DFT results

Compound	Symmetry	Case	Method	Remark	Result	experimental value
orthorhombic Au3 Mn2 Nb3 Ti3 Zr1	Cmm2	-	PBEsol	-	net magnetic moment 0.32 μB per atom	-
rhombohedral Cd1 Mg3 S1 Te3	R3m	-	PBEsol+D3(BJ)	-	elastic constant C33 56.32 GPa; elastic constant C44 9.79 GPa; Poisson's ratio (Hill average) 0.379; longitudinal speed of sound in a polycrystal 3.748 km/s; transverse speed of sound in a polycrystal 1.653 km/s; elastic Debye temperature 178.7 K	-
tetragonal Ba1 O2 Pd1 Se1 Sr1	I4/mmm	-	PBEsol	-	bulk modulus 72 GPa	-
tetragonal Cs1 K3 S2	P-4m2	-	PET-MAD-S 1.6 (machine-learned potential)	-	formation energy -1.26 eV per atom	-
tetragonal Cd1 Mg2 Te4 Zn1	P-4m2	-	TASK	-	hole mass (harmonic mean over directions) 0.407 m_e	-
Sr4O2I3Br	Cm	-	WC	-	formation energy -2.54 eV per atom	-
tetragonal K1 Na4 Rb3 S4	I4mm	-	MS0	-	formation energy -1.22 eV per atom	-
ZrRhPt	P63/mmc	-	PBEsol	-	volume 16.2 Å³ per atom	-
orthorhombic Bi2 O3	Fdd2	-	optB88-vdW	-	calculated smallest direct gap 1.820 eV	Bi2 O3 (β, tetragonal, P-421c): band gap = 2.58 eV
tetragonal Al3 Cu1 Rh2 W2	P4mm	at the lattice parameters of W<sub>2</sub>Ag<sub>2</sub>CuAl<sub>3</sub>	HSE06	-	density of states within about 0.2 eV of the Fermi level 0.385 states/eV per atom	-
marcasite-type FeSe<sub>2</sub>	Pnnm	-	PET-OMAD-S (machine-learned potential)	-	volume 15.9 Å³ per atom	volume = 16.61 Å³/atom (diffraction)
hexagonal Kr	P6<sub>3</sub>/mmc	P = 1 GPa	HSE06+D3	-	calculated smallest direct gap 8.754 eV	Kr (Fm-3m) at ambient pressure: band gap = 11.59 eV
CdZn2Te3	P3m1	-	r2SCAN	without LO-TO splitting	highest zone-center phonon frequency 185 cm⁻¹	-
In5AsSb4	R3m	-	LDA	-	density of states within about 0.2 eV of the Fermi level 0.045 states/eV per atom	-
rhombohedral Mo6 Ta1	R-3m	(0001)-plane biaxial strain: +1%	r2SCAN+SOC	-	volume 16.1 Å³ per atom	-
1T-VTe2	P-3m1	-	r2SCAN+D3(BJ)	without LO-TO splitting	highest zone-center phonon frequency 264 cm⁻¹	-
tetragonal Br5 Cs2 Mo1 O1	I4mm	(001)-plane biaxial strain: -1.5%	N12-SX	-	calculated band gap 2.18 eV	-
cubic Al1 Li1 Mo1 Os1	F-43m	+2.4% (001) biaxial strain, out-of-plane dimension fixed	PBEsol	-	lowest optical phonon at the zone centre (negative if imaginary) 165.0 cm⁻¹	-
tetragonal B1 Mg1 N3 Sr2	P4/mmm	-	PET-OMAD-S (machine-learned potential)	-	shear modulus (Hill average) 31.33 GPa; Young's modulus (Hill average) 83.08 GPa; elastic constant C11 159.9 GPa; elastic constant C12 29.66 GPa; elastic constant C13 60.83 GPa; elastic constant C33 99.61 GPa	-
cubic TaC	-	-	LDA	-	density of states within about 0.4 eV of the Fermi level 0.308 states/eV per atom	-
InAlS2	C2/c	-	PBEsol	-	volume 23.3 Å³ per atom	-
ScTi2Co3	P4/mmm	-	HSE06	-	calculated band gap 0.00 eV	-
Au2Al2SeS3	Cm	-	TASK	doubtful	hole mass (harmonic mean over directions) 0.605 m_e	-
trigonal Al1 Ga3 P2 Sb2	P3m1	+1% uniaxial strain parallel to [11-20]	PET-OMat-S (machine-learned potential)	without LO-TO splitting	highest zone-center phonon frequency 400 cm⁻¹	-
CaY2InN	P4/mmm	-	HSE06	-	formation energy -1.04 eV per atom	-
MgSnS2	P63mc	-	r2SCAN+rVV10	-	calculated smallest direct gap 2.080 eV	-
Au3Ag2	C2/m	at 4 GPa	EAM (force field)	-	lowest optical phonon at the zone centre (negative if imaginary) 67.95 cm⁻¹	-
rhombohedral Al1 N2 Sc1	R3m	(0001)-plane biaxial strain: +3%	PBEsol	-	lowest optical phonon at the zone centre (negative if imaginary) 178.2 cm⁻¹; mean lattice thermal conductivity at 300 K 52.28 W/(m K); lattice thermal conductivity across the c axis at 300 K 57.89 W/(m K); lattice thermal conductivity along the c axis at 300 K 41.05 W/(m K); mean lattice thermal conductivity at 300 K with a single isotope of each element 52.31 W/(m K)	-
rhombohedral As1 Ba3 Be3 H3 P2	R3	-	r2SCAN	-	formation energy -0.82 eV per atom	-
1T-TaSe<sub>2</sub>	P-3m1	-	rev-vdW-DF2	-	calculated band gap 0.00 eV	TaSe2 (phase not stated): band gap = 0 eV (a metal, no gap)
LuAlTa2O8	Cmmm	-	PBEsol	-	lowest optical phonon at the zone centre (negative if imaginary) 26.10 cm⁻¹; mean electronic relative permittivity 4.893; long-wavelength refractive index (mean over directions) 2.212	-
cubic Ni1 Pd1	Pm-3m	-	PBEsol	-	density of states within about 0.2 eV of the Fermi level 1.609 states/eV per atom; mean Fermi velocity 2.755 10⁵ m/s; spin polarisation near the Fermi level -47.81 %; largest spin moment on one atom 0.730 μB	-